Computed values

As measured, Mg0.5Zn0.5O (alloy, P63mc) has a band gap of 4.5 eV (film).
Q: What does HSE06@PBE give for ordered Mg0.5Zn0.5O (P-6m2)?
A: The calculated VBM–CBM gap is 3.01 eV.

Task: estimate the HSE06@PBE result for YAlN2 (P3m1) (-2% biaxial strain in the (0001) plane).
Answer: calculated VBM–CBM gap 2.87 eV

In the lab, BaSe (Fm-3m) shows a band gap of 3.6 eV.
Q: What does B3PW91 give for rock-salt BaSe (Fm-3m)?
A: The calculated VBM–CBM gap is 3.24 eV.

As measured, TiH2 (Fm-3m) has a band gap of 0 eV (metallic, no gap).
Task: estimate the AM05 result for tetragonal TiH2.
Answer: calculated VBM–CBM gap 0.00 eV

Experiment gives ZnS (zinc blende, F-43m) at ambient pressure a band gap of 3.7 eV.
Task: estimate the GLLB-SC result for sphalerite (ZnS) (at 12 GPa).
Answer: calculated VBM–CBM gap 4.44 eV

Experiment gives ZnSe (F-43m) a band gap of 2.7 eV (bulk).
Task: estimate the HSE06@PBE result for cubic ZnSe.
Answer: calculated VBM–CBM gap 2.39 eV

Q: What does HSE06@PBE give for B3N2As (I-4m2)?
A: The calculated VBM–CBM gap is 1.53 eV.

Experiment gives K2SiF6 (Fm-3m) an optical gap of 9.6 eV (powder, 7.3 K, exciton peak in synchrotron VUV luminescence excitation spectrum).
Task: estimate the DFT-PBEsol result for cubic K2SiF6 (Fm-3m).
Answer: calculated VBM–CBM gap 7.48 eV

In experiments on BP (F-43m), the band gap is 2.02 eV.
Task: estimate the rVV10 result for wurtzite BP (P63mc).
Answer: calculated VBM–CBM gap 1.24 eV

In experiments on RuSe2 (Pa-3), the band gap is 0.9 eV.
Task: estimate the HSE03 result for RuSe2 (Pa-3).
Answer: calculated VBM–CBM gap 0.86 eV

Experimentally, unstrained SiC (3C, F-43m) has a band gap of 2.36 eV (300 K).
Task: estimate the DFT-HSE06 result for 3C-SiC (F-43m) (-3% uniaxial strain along [001]).
Answer: calculated VBM–CBM gap 1.90 eV

Measurements on unstrained LiF (Fm-3m) find a band gap of 13.6 eV (direct).
Task: estimate the GW (G₀W₀@PBE) result for LiF (Fm-3m) (+0.5% biaxial strain in the (111) plane).
Answer: calculated VBM–CBM gap 13.43 eV

In the lab, SrS (Fm-3m) shows a band gap of 4.1 eV (298 K).
Task: estimate the GLLB-SC result for rocksalt SrS (Fm-3m).
Answer: calculated VBM–CBM gap 4.87 eV

Task: estimate the DFT-PBEsol result for Sn2CuIn (P-6m2).
Answer: calculated VBM–CBM gap 0.00 eV

Q: What does DFT-PBE give for AuAlGa (F-43m) (1 + 1 superlattice)?
A: The calculated VBM–CBM gap is 0.00 eV.

Q: What does DFT-PBE give for YScGaN3 (P3m1) (-2.25% biaxial strain in the (0001) plane)?
A: The calculated VBM–CBM gap is 0.73 eV.

Task: estimate the PBE0 result for HfSiC2 (R3m) (on the lattice of TiSiC2).
Answer: calculated VBM–CBM gap 2.69 eV

Q: What does DFT-PBEsol give for In2ScN3 (P-3m1) (on the lattice of In2AlN3)?
A: The calculated VBM–CBM gap is 1.56 eV.

Task: estimate the r²SCAN+rVV10 result for TaVN2 (P-6m2).
Answer: calculated VBM–CBM gap 0.00 eV

Experiment gives unstrained ScPO4 (I41/amd) an optical gap of 7.5 eV (powder, exciton peak in VUV luminescence excitation spectrum).
Task: estimate the rev-vdW-DF2 result for ScPO4 (I41/amd) (on the lattice of YPO4).
Answer: calculated VBM–CBM gap 3.91 eV

Task: estimate the DFT-HSE06 result for InBP2 (P-4m2).
Answer: calculated VBM–CBM gap 0.77 eV

Task: estimate the optB88-vdW result for AlBN2 (P-4m2).
Answer: calculated VBM–CBM gap 3.30 eV

Experiment gives Si (4-layer polytype, P63/mmc) at ambient pressure a band gap of 1.2 eV (optical transmission).
Task: estimate the GW (G₀W₀@PBE) result for hexagonal diamond Si (P63/mmc) (at 4 GPa).
Answer: calculated VBM–CBM gap 0.82 eV

In experiments on ZnTe0.5Se0.5 (alloy, F-43m), the band gap is 2.3 eV.
Task: estimate the PBE0@PBE result for ordered ZnTe0.5Se0.5 (P-4m2).
Answer: calculated VBM–CBM gap 2.57 eV

Q: What does GLLB-SC give for CsO (Immm)?
A: The calculated VBM–CBM gap is 4.71 eV.

Task: estimate the B3LYP result for wurtzite GeC (+2% biaxial strain in the (0001) plane).
Answer: calculated VBM–CBM gap 3.80 eV

Q: What does DFT-PBEsol give for Hf2WCN2 (P3m1) (on the lattice of Nb2WCN2)?
A: The calculated VBM–CBM gap is 0.00 eV.

Task: estimate the PBE+D3 result for SrGaSnH (P3m1).
Answer: calculated VBM–CBM gap 0.48 eV

Experimentally, unstrained CsAu (Pm-3m) has an optical gap of 2.6 eV (optical absorption).
Q: What does HSE06@PBE give for CsAu (Pm-3m) (+2.4% biaxial strain in the (110) plane)?
A: The calculated VBM–CBM gap is 1.02 eV.

Task: estimate the rSCAN result for Sc4Cu3Au (Im-3m).
Answer: calculated VBM–CBM gap 0.00 eV

Experiment gives Hf2Ge (I4/mcm) a band gap of 0 eV (metallic, no gap).
Task: estimate the WC result for Hf2Ge (I4/mcm).
Answer: calculated VBM–CBM gap 0.00 eV

Task: estimate the AM05 result for Sn3PbO8 (Immm).
Answer: calculated VBM–CBM gap 0.00 eV